When Pb_Sb in La₂Sb [I4/mmm, tetragonal] (1 out of 10) is calculated with r²SCAN, the substitution energy is 1.2 eV.
We ran PBE on neutral V_Pd (4-fold site) in Pd₆Si₂Ge [P3, trigonal] (27-atom simulation cell, with respect to the elemental phases) (remark: doubtful: it includes the strain energy of another functional's geometry) and found that its formation energy is 1.2 eV.
When hexagonal zinc(II) selenide is calculated with PBE, the lattice constant a is 4.043 Å and the lattice constant c is 6.640 Å. In the lab, it shows a = 4.003, c = 6.54 Å (single crystal).
We ran PBE on the (100) surface of CsPbBr3 [I4/mcm] (16.6 Å film) and found that its surface energy is 0.1 J/m².
When Si_P (3-fold site) in InBP₂ [R3m, rhombohedral] (1 in every 14, with -1% equibiaxial strain parallel to (0001) in the ordered crystal's frame) is calculated with PBE, the lattice constant a is 3.646 Å, the lattice constant c is 19.12 Å, the mean distance from the doped site to its 3 nearest neighbours is 2.199 Å and the change in volume per atom is 0.580 %.
When a nanosheet of Sb₄S₃Te₃ [Cm, monoclinic] (1 monolayer) is calculated with r²SCAN (remark: doubtful: it includes the strain energy of another functional's geometry), the formation energy is -0.1 eV per atom.
When RuRh [R-3m] is calculated with PBE, the density of states within about 0.2 eV of the Fermi level is 0.986 states/eV per atom and the mean Fermi velocity is 6.241 10⁵ m/s.
We ran PBEsol on a neutral Al-on-Hf antisite in C14 HfAl2 [P63/mmc] (36-atom cell) and found that its density of states within about 0.4 eV of the Fermi level is 0.397 states/eV per atom.
When a film, in (10-10) orientation, of cadmium telluride (CdTe) (t ≈ 12 Å, outermost Te atoms replaced with S) is calculated with PBEsol+D3(BJ), the ionization potential is 5.6 eV.
We ran PBE on Li4Zn4As3P [P-43m] and found that its birefringence (extraordinary less ordinary index) is 0.000.
We ran PBE on a (010)-oriented TiGeO₄ surface [Cmmm, orthorhombic] (d_slab = 13.0 Å) and found that its ionization potential is 7.7 eV.
We ran MACE-MPA-0 (machine-learned potential) on the (10-10) surface plane of gallium(II) selenide (GaSe) [P6₃/mmc, hexagonal] (d_slab = 13.1 Å) and found that its surface energy is 0.2 J/m².
We ran PBE on W3ZrGeSi4 [Cm] and found that its density of states within about 0.4 eV of the Fermi level is 0.239 states/eV per atom.
When the (100) surface of YCuAs2 [P4/nmm] (7.7 Å film) is calculated with PET-OMat-S (machine-learned potential), the surface energy is 1.0 J/m².
When a vanadium atom occupying a tantalum lattice site in WTaS₄ [P-6m2, hexagonal] (1 out of 4) is calculated with PBE+D3(BJ), the substitution energy is 0.5 eV.
We ran PBEsol on a (11-20)-oriented AuNiMn₂Sb₂ surface [R3m, rhombohedral] (d_slab = 6.4 Å) and found that its work function is 4.5 eV.